DFT results

hexagonal RbMo₃Te₃ (space group P6₃/m), potassium-for-rubidium substitution, 1/4 substitution / PBEsol / unit-cell parameter a 9.775 Å / c lattice constant 4.570 Å / ⟨d⟩ from the doped site to its 9 NNs 3.678 Å / atomic volume change ΔΩ/Ω0 -1.052 %
N5 Ti2 V1 Zr2 (space group Immm) / PBE (remark: not the ground state) / unit-cell parameter a 3.100 Å / b 4.412 Å / c lattice constant 15.53 Å / density ρ 6.243 g/cc / ⟨dNN⟩ 2.167 Å / minimum nearest-neighbour distance 2.117 Å
ordered MgGe₀.₅Si₀.₅N₂ (space group Pc) / PBEsol / unit-cell parameter a 5.084 Å / b 6.551 Å / c lattice constant 5.380 Å / density ρ 3.806 g/cc / ⟨dNN⟩ 1.859 Å / cell angle beta (conventional cell) 90.04 degrees
C5 Si3 Ta3 (space group Cm) / PBEsol / unit-cell parameter a 4.538 Å / b 10.02 Å / c lattice constant 5.508 Å / density ρ 9.878 g/cc / ⟨dNN⟩ 1.932 Å / cell angle beta (conventional cell) 112.7 degrees
ordered WSe₁.₂₅Te₀.₇₅ (space group P1) / rVV10 / unit-cell parameter a 3.442 Å / b 5.940 Å / c lattice constant 14.11 Å
Al2 As1 In6 N7 (space group Cm), Mg_In (site 5 of 6), on 1 of 12 sublattice sites / PBE / unit-cell parameter a 24.36 Å / b 3.457 Å / c lattice constant 6.179 Å / ⟨d⟩ from the doped site to its 4 NNs 2.122 Å / atomic volume change ΔΩ/Ω0 -1.358 %
N8 Si3 Ti3 (space group P6̄), Sb_Si, on 1 of 9 sublattice sites / PBE / unit-cell parameter a 8.151 Å / c lattice constant 3.104 Å / ⟨d⟩ from the doped site to its 4 NNs 2.074 Å / atomic volume change ΔΩ/Ω0 2.902 %
ordered Sn₀.₇₅Ge₀.₂₅O₂ (space group Cmmm), In_Sn (site 2 of 2), on 1 of 6 sublattice sites / PBEsol / unit-cell parameter a 6.667 Å / b 6.641 Å / c lattice constant 6.309 Å / ⟨d⟩ from the doped site to its 6 NNs 2.141 Å / atomic volume change ΔΩ/Ω0 1.334 %
MgGeP2 (space group I-42d), Sb substituting for Mg, 1 in 8 / PBE / unit-cell parameter a 5.892 Å / c lattice constant 10.59 Å / ⟨d⟩ from the doped site to its 4 NNs 2.704 Å / atomic volume change ΔΩ/Ω0 1.882 %
Cr2 P3 W1 (space group P6̄m2), Nb_Cr, on 1 of 8 sublattice sites / PBEsol / unit-cell parameter a 3.131 Å / c lattice constant 9.214 Å / ⟨d⟩ from the doped site to its 6 NNs 2.420 Å / atomic volume change ΔΩ/Ω0 2.528 %
Al1 Hf2 Zr1 (space group Pmm2), Ti_Al, 25% Ti doping / PBEsol / unit-cell parameter a 3.114 Å / b 4.925 Å / c lattice constant 5.317 Å / ⟨d⟩ from the doped site to its 12 NNs 3.068 Å / atomic volume change ΔΩ/Ω0 0.491 %
disilicon dinitride oxide (space group Cmc2₁) / PBEsol / unit-cell parameter a 8.925 Å / b 5.520 Å / c lattice constant 4.867 Å / density ρ 2.775 g/cc / ⟨dNN⟩ 1.670 Å / minimum nearest-neighbour distance 1.633 Å [expt.: a = 8.871, b = 5.491, c = 4.85 Å (diffraction, on the paper's own axes), density 2.84 g/cm³ (sinoite, calculated density)]